Simulation summary

* MgCd$_{4}$S$_{4}$Te (#119): PBE volume 27 Å³ per atom
* AgAl$_{5}$ (#12): EAM (force field) volume 17 Å³ per atom
* CsZrBr$_{3}$ (#194): PET-MAD-S 1.6 (machine-learned potential) volume 33 Å³ per atom
* Ni$_{2}$MnGa (#139): PBEsol volume 12 Å³ per atom
* zincblende silver(I) iodide: GFN1-xTB (tight binding) volume 36 Å³ per atom; vs observed: volume 34.31 Å³/atom (diffraction)
* C (carbon) (#96): PBE volume 6 Å³ per atom; vs observed: C (Fd-3m): volume 5.67 Å³/atom (diffraction)
* CaSnTe2 (P4/mmm): PBEsol volume 31 Å³ per atom
* ordered CdTe$_{0.25}$S$_{0.75}$ (#215): PBEsol volume 27 Å³ per atom
* Cr$_{2}$VTe$_{4}$ (#12): PET-OMat-S (machine-learned potential) volume 24 Å³ per atom
* CSi3 (R3m): PBEsol volume 14 Å³ per atom
* ordered In$_{0.5}$Al$_{0.5}$Sb (#8): LDA volume 31 Å³ per atom
* ScIn$_{3}$O$_{6}$ (#146): PBE volume 13 Å³ per atom
* Lu$_{2}$Si$_{2}$O$_{7}$ (lutetium disilicate) (#12): MACE-MPA-0+D3(BJ) (machine-learned potential) volume 13 Å³ per atom; vs observed: volume 12.51 Å³/atom (293 K, diffraction)
* ordered Al$_{0.25}$Ga$_{0.75}$As (#8): MACE-MPA-0 (machine-learned potential) volume 24 Å³ per atom
* γ-lithium metaaluminate: rigid-ion Morse (force field) volume 10 Å³ per atom; vs observed: volume 10.52 Å³/atom (diffraction)
* MgZr$_{3}$ (#221): EAM (force field) volume 23 Å³ per atom